Calculated properties

- simple cubic elemental bismuth: DFT-PBE volume per atom 35 Å3/atom; vs lab value: Bi (R-3m): volume = 35.07 Å³/atom (78 K, diffraction)